Calculated properties

r2SCAN predicts that a neutral S vacancy defect in triclinic Cs$_{2}$K$_{3}$Li$_{3}$BaMgNi$_{2}$As$_{4}$S$_{4}$ in P$\bar{1}$ (S-rich growth conditions) has a formation energy of 4.7 eV.
r2SCAN gives RbNbO3 in P4mm a volume of 16 Å³/atom. Experimentally, RbNbO3 (P-1) has a volume of 17.24 Å³/atom (diffraction).